Crystal	Space group	System	Theory	Calculated band gap [eV]	measured
InGaAsSb	R3m	+1.2% biaxial strain in the (0001) plane	GGA-PBE	0.00	-
Mg1 O4 Zn3	Cm, No. 8	uniaxially strained by +3% along [001]	GGA-PBE	1.22	Mg0.25Zn0.75O (alloy, wurtzite, P63mc): band gap 3.8 eV (film, 300 K, optical absorption)
cubic CsCdCl3	Pm-3m	+3% biaxial strain in the (001) plane	mBJ	3.72	unstrained CsCdCl3 (P63/mmc): optical gap 4.75 eV (optical absorption)
As1 Cd4 Cl2 P1	P1, No. 1	-	HSEsol	1.04	-
HfZrS4	-	sheet, +3% uniaxial strain in its plane, at right angles to a shortest lattice vector, other dimensions held	optB88-vdW	1.24	-
Nb1 Re1 S2 Te2	P-6m2, No. 187	-	rSCAN	0.00	-
S3 Se1 Sn2	Cm, No. 8	ordering with Cm symmetry, 42% of pairs unlike	DFT-LDA	0.62	-
wurtzite CdS	P6_3mc, No. 186	+0.75% (0001) biaxial strain	GGA-PBEsol	0.96	unstrained CdS (P63mc): band gap 2.58 eV (at 1.3 K)
ZnSc2SiO6	I4/m	at 2 GPa	HSE06+D3(BJ)	3.76	-
NaCl-type NaH	-	-	HSE	4.87	-
Se1 Te1 Zn2	R3m, No. 160	uniaxially strained by -2% along [0001]	RPBE	0.81	unstrained ZnSe0.5Te0.5 (alloy, F-43m): band gap 2.3 eV
Al1 Ga1 In2 O6	R3, No. 146	-3% (0001) biaxial strain	mBJ	4.09	-